| compound | symmetry | case | method | remark | result | experiment |
|---|---|---|---|---|---|---|
| CoGe$_{2}$NiV$_{2}$ | P$\bar{4}$m2, no. 115 | - | r2SCAN meta-GGA | - | highest spin moment of any atom 0.660 Bohr magnetons | - |
| NiAl5 | C2/m | - | PET-OMat-S (machine-learned potential) | - | cell volume per atom 14.9 Å3/atom | - |
| ordered Ge$_{0.125}$Si$_{0.875}$ | R3, no. 146 | - | GFN1-xTB (tight binding) | - | calculated energy gap 0.00 eV | - |
| TaMoS3Se | P3m1 | neutral S vacancy (site 3 of 3), 24-atom cell | PBE+D3(BJ) | - | DOS near E$_{F}$ (about ±0.4 eV) 0.236 states/eV per atom | - |
| Ag$_{2}$CuSn | Pmn2$_{1}$, no. 31 | (100) surface, 6.9 Å thick film | DFT (PBEsol) | - | work function 4.55 eV | - |
| P$_{2}$Pd$_{3}$S$_{8}$ | P$\bar{3}$m1, no. 164 | Sn$_\text{P}$ center, 1 out of 4 | PBE+D3(BJ) | doubtful: the moment doesn't fit the electron count, so bands are partly filled on this k-mesh | net spin magnetization integrated over the cell 0.707 Bohr magnetons; highest spin moment of any atom 0.147 Bohr magnetons | - |
| PbSe$_{2}$Sn | R$\bar{3}$m, no. 166 | - | PET-OMAD-S (machine-learned potential) | - | cell volume per atom 27.4 Å3/atom | - |
| Al4In2Te3Se3 | - | sheet | DFT (PBE) | doubtful | ionization potential 5.39 eV | - |
| HfTa2TiO8 | Cmm2 | - | DFT (PBE) | - | mass density 8.242 g/cm3; avg. NN distance r$_{NN}$ 2.020 Å; cell parameter a 6.802 Å; unit-cell parameter b 6.813 Å; c-axis length 6.228 Å; mean separation ⟨d⟩ between tantalum and its 6 closest neighbors 2.024 Å | - |
| Mg2Zn2Si4P3N5 | P1 | - | DFT (PBE) | - | directionally averaged hole effective mass (harmonic mean) 1.871 m_e; formation energy referenced to the P21 phases of MgZnSi$_{2}$N$_{4}$ and MgZnSi$_{2}$P$_{4}$ 87.98 meV per atom | - |
| GeSSnTe | Amm2, no. 38 | ultrathin sheet, 1 ML | DFT-LDA | doubtful | electron affinity χ 4.06 eV | - |
| Sc2Se2Te | - | sheet | DFT (PBE) | doubtful | ionization potential 5.47 eV | - |
| ordered Ga$_{0.75}$Al$_{0.25}$Sb | Pmm2, no. 25 | neutral V$_\text{Al}$ center, cell size N$_{atoms}$ = 32 | DFT-LDA | - | average displacement of first-nearest-neighbor atoms away from the defect site -0.398 Å; largest displacement of a host atom 0.409 Å | - |
| EuB6 | Pm-3m | - | PBE+D3(BJ)+U | - | total magnetic moment per atom 1.00 μB/atom | saturation moment per atom = 1 μB (cubic hexaboride) |
| Ge$_{2}$NiRu | Pmn2$_{1}$, no. 31 | Pt$_\text{Ru}$ center, 1 out of 8 | r2SCAN meta-GGA | - | cell parameter a 3.257 Å; unit-cell parameter b 5.547 Å; c-axis length 6.315 Å; mean dopant–neighbour distance over the 6 closest atoms 2.520 Å; change in cell volume per atom 1.147 % | - |
| ordered In$_{0.5}$Ga$_{0.5}$Te | R$\bar{3}$m, no. 166 | (11$\bar{2}$0) surface, 6.4 Å thick film | r2SCAN meta-GGA | - | DOS near E$_{F}$ (about ±0.2 eV) 0.245 states/eV per atom | - |
| Co$_{2}$Si$_{2}$TaTi | Pmn2$_{1}$, no. 31 | (100) surface, 7.3 Å thick film | DFT (PBEsol) | - | work function 4.61 eV | - |
| CuInSTe | R3m, no. 160 | - | DFT (PBEsol) | - | cell parameter a 4.173 Å; c-axis length 20.16 Å; mass density 5.538 g/cm3; avg. NN distance r$_{NN}$ 2.423 Å; shortest nearest-neighbor distance 2.288 Å | - |
| NbWO4 | - | (100) film, about 10 Å thick ({110} on the underlying tetragonal axes) | r2SCAN meta-GGA | - | work function 4.72 eV | - |
| Ni2SiGe | Pmc21 | - | rev-vdW-DF2 | doubtful: it includes the strain energy of another functional's geometry | ΔE$_{f}$ -0.39 eV/atom | - |
| As$_{2}$In$_{6}$NPSb$_{2}$ | Cm, no. 8 | - | vdW-DF | - | ΔE$_{f}$ -0.08 eV/atom | - |
| Li$_{2}$NbO$_{6}$Ta | R3, no. 146 | - | PW91 | - | calculated energy gap 3.52 eV | - |
| ordered W$_{0.375}$Mo$_{0.625}$N | Cm, no. 8 | vanadium replacing tungsten (site 1 of 3), 1 out of 6 | DFT (PBE) | - | cell parameter a 9.956 Å; unit-cell parameter b 5.725 Å; c-axis length 5.664 Å; mean dopant–neighbour distance over the 6 closest atoms 2.140 Å; change in cell volume per atom -0.885 % | - |
| PbSeSnTe | P4/nmm, no. 129 | neutral Pb$_\text{Te}$ center, 32-atom simulation cell, with respect to the elemental phases | MACE-MPA-0 (machine-learned potential) | doubtful: it includes the strain energy of another functional's geometry | E$_{form}$ 1.43 eV | - |
| Al$_{2}$GaIn$_{3}$S$_{6}$ | - | ultrathin sheet | DFT (PBE) | doubtful | ionization potential 6.60 eV | - |
| HfS$_{2}$SnTe$_{2}$ | Pm, no. 6 | ultrathin sheet, 1 ML | PBE+D3(BJ) | - | ΔE$_{f}$ -0.65 eV/atom | - |
| Ta6C2N | P312 | neutral C vacancy (site 2 of 2), 27-atom cell, from the pure elements | DFT (PBEsol) | - | E$_{form}$ 2.48 eV | - |
| ReMoSbS2 | Pm | - | SCAN | - | DOS near E$_{F}$ (about ±0.4 eV) 0.323 states/eV per atom | - |
| RbBi2 | Fd-3m | Cd substituting for Bi, 6.25% Cd | revTPSS | doubtful | DOS near E$_{F}$ (about ±0.4 eV) 0.406 states/eV per atom | - |
| ordered Si$_{0.5}$Ge$_{0.375}$Sn$_{0.125}$ | P3m1, no. 156 | neutral V$_\text{Si}$ center (next to 1 Ge and 3 Si), 32-atom simulation cell, with respect to the elemental phases | PET-MAD-S 1.6 (machine-learned potential) | - | E$_{form}$ 1.05 eV | - |
| Cu2O | Pn-3m | N substituting for O, 25% N | r2SCAN meta-GGA | - | calculated largest gap near E$_{F}$ 0.916 eV; calculated ε(lowest unoccupied) − ε(highest occupied) 0.000 eV | undoped Cu2O (Pn-3m): band gap = 2.0 eV (bulk) |
| SnSTe | P3m1 | sheet, 2 layers | r²SCAN+D3(BJ) | - | avg. NN distance r$_{NN}$ 2.727 Å; vertical distance between the top and bottom atoms 9.289 Å; mean interlayer spacing ⟨d⟩ 5.918 Å | - |